B2 ScPt (Pm-3m) by r²SCAN → volume 17.8 Å³/atom [expt.: volume 17.45 Å³/atom (diffraction)]
Ti2Nb3N5 (P-6m2) by r²SCAN → volume 10.6 Å³/atom
ordered Ge0.4Si0.6 (Imm2) by LDA → volume 20.9 Å³/atom
cubic GaP by GFN1-xTB (tight binding) → volume 22.5 Å³/atom [expt.: volume 20.24 Å³/atom (diffraction)]
Mg2ZnO3 (Pmmm), at 3 GPa by MACE-MPA-0 (machine-learned potential) → volume 9.7 Å³/atom
ordered Si0.5Ge0.5 (P3m1), +1.2% isotropic strain within the (0001) plane by GFN1-xTB (tight binding) → volume 23.5 Å³/atom
TiSnO4 (Pmn21) by rigid-ion Morse (force field) → volume 11.2 Å³/atom
TaMoCo6 (P4/mmm), +4.5% isotropic strain within the (001) plane by EAM (force field) → volume 12.4 Å³/atom
YAu2Tl (Fm-3m), at 0.5 GPa by LDA → volume 20.2 Å³/atom
B4 ZnO by GGA-PBE → volume 12.3 Å³/atom [expt.: volume 11.90 Å³/atom (293 K, diffraction)]
rhombohedral AgBiSe2 (R-3m) by GGA-PBEsol → volume 23.8 Å³/atom [expt.: volume 24.77 Å³/atom (diffraction)]
Cu2AuBi (F-43m) by GGA-PBEsol → volume 17.5 Å³/atom
ZrNbC2 (R-3m), -1.5% uniaxial strain along [0001] by GGA-PBE → volume 11.9 Å³/atom
epsilon-TiH2 (I4/mmm) by r²SCAN → volume 7.1 Å³/atom [expt.: volume 7.25 Å³/atom (diffraction)]
Sn2Ge5Pb (P3m1) by GGA-PBEsol → volume 27.6 Å³/atom
InAlO3 (Cm), +2% isotropic strain within the (010) plane by GGA-PBE → volume 12.0 Å³/atom
TlAu3S2 (C2/m) by GGA-PBE → volume 27.2 Å³/atom
Au2Sn (P63/mmc) by GGA-PBEsol → volume 19.7 Å³/atom
CaAg (Cmcm), +0.5% isotropic strain within the (001) plane by MACE-MPA-0 (machine-learned potential) → volume 27.5 Å³/atom [expt.: unstrained CaAg (Cmcm): volume 27.05 Å³/atom (diffraction)]
NbMoS4 (R3m), uniaxial [1-100] strain of +0.8% by LDA → volume 17.4 Å³/atom
Ca4SbNbS8 (C2/m) by GGA-PBE → volume 24.9 Å³/atom
InGaAl2PAs3 (Amm2) by GGA-PBEsol → volume 23.4 Å³/atom
Mg6GeZnSe8 (C2/m) by LDA → volume 20.1 Å³/atom
rock-salt InSb (Fm-3m) by SCAN → volume 27.7 Å³/atom [expt.: InSb (F-43m): volume 34.12 Å³/atom (diffraction)]